Simulation summary

Formula	Space group	System	Functional	Remark	IP [eV]	expt.
Al2In3As2Sb3	Imm2	(100) facet, 6.7 Å film	DFT-PBE	-	4.64	-
ScIn2AlN4	-	(010) film, about 8 Å thick (on the ordered crystal's own axes), with As for the outermost N	DFT-PBE	-	5.49	-
SbGaSe2Te	-	2D slab	DFT-PBEsol	doubtful	4.42	-
BiSnSbTe4	R3m	2D slab, 2 layers	SCAN	-	4.85	-
ZrO2	P42/nmc	(100) surface, 7.2 Å film	DFT-PBEsol	-	6.08	-
alpha-Ga2O3	R-3c	(10-11) facet, 4.1 Å film	HSE06@PBE	-	8.42	-
rock-salt NaF	-	(001) facet, 9.4 Å film	DFT-PBE	-	6.80	-
ordered Hf0.5Ti0.5O2	C2/m	(100) facet, 10.1 Å film	DFT-PBEsol	-	5.98	-
orthorhombic GeS	-	2D slab, 4 layers	optB86b-vdW	-	5.14	GeS (orthorhombic (GeS-type, Pnma)): ionisation energy 5.7 eV (photoemission)
AlGaInSb3	P3m1	(11-20) facet, 4.4 Å film	DFT (LDA)	-	5.00	-
ordered Cs0.5Rb0.5O	Imm2	(100) facet, 6.3 Å film	PBE+D3	-	1.93	-
InCl	Cmcm	(001) facet, 11.3 Å film	HSE06@PBE	-	5.45	-
SnGeSeTe	Pm	2D slab, 2 layers	HSE06@PBE	doubtful	3.80	-
cuprite-type Ag2O	-	(111) facet, 10.9 Å film	HSE06+D3(BJ)	-	5.54	-
ordered Cd0.5Hg0.5Se	P3m1	(11-20) facet, 4.3 Å film	DFT-PBEsol	-	5.64	-
ordered Ga0.8Al0.2P	-	(100)-oriented slab, about 9 Å thick ({310} on the underlying cubic axes), with B for the outermost Ga	PBE0@PBE	-	6.27	-
Cd2BaSb2	-	(10-11)-oriented slab, about 7 Å thick (on the ordered crystal's own axes), with Sr for the outermost Ba	DFT-PBEsol	-	4.17	-
ordered GaTe0.5Se0.5	P-3m1	2D slab, 2 layers	DFT (LDA)	doubtful	5.57	-
ordered GeS0.5Se0.5	Pmc2_1	2D slab, 2 layers	DFT (r2SCAN)	doubtful	4.87	GeS0.5Se0.5 (alloy, Pnma): ionisation energy 5.6 eV (XPS)
MgZnO2	P3m1	(11-20) surface, 9.8 Å film	DFT (r2SCAN)	-	5.95	-
MgS	P63mc	(10-10) surface, 7.0 Å film	HSE06@PBE	-	7.38	-
stishovite (SiO2)	-	(001) facet, 6.7 Å film	revPBE	-	6.78	SiO2 (amorphous): ionisation energy 9.4 eV
Pb6SeS5	C2/m	(010) facet, 19.2 Å film	DFT-PBE	-	4.34	-
Ga3P2As	Imm2	(100) facet, 7.8 Å film	HSE06@PBE	-	5.63	-
wurtzite BN	-	(11-20) facet, 7.6 Å film	HSE03	-	7.37	-
ilmenite-type ZnTiO3	R-3	(11-20) surface, 10.1 Å film	DFT-PBE	-	7.02	-
SnS2	-	sheet	DFT (r2SCAN)	-	7.14	-
thortveitite-type Cd2As2O7	-	(110) facet, 16.4 Å film	DFT-PBEsol	-	7.23	-
Ga3PAs2	P6_3mc	(10-10) facet, 3.4 Å film	DFT-PBE	-	5.28	-
GaCsS2-mC16	-	(001) facet, 11.0 Å film	vdW-DF-cx	-	5.28	-
ordered Ga0.2Al0.8As	Imm2	(100) facet, 6.1 Å film	HSE06@PBE	-	5.71	-
wurtzite GaN	P63mc	(10-10) surface, 8.3 Å film	DFT-PBEsol	-	5.73	GaN (P63mc): ionisation energy 7.5 eV (p-type; sum of electron affinity and band gap)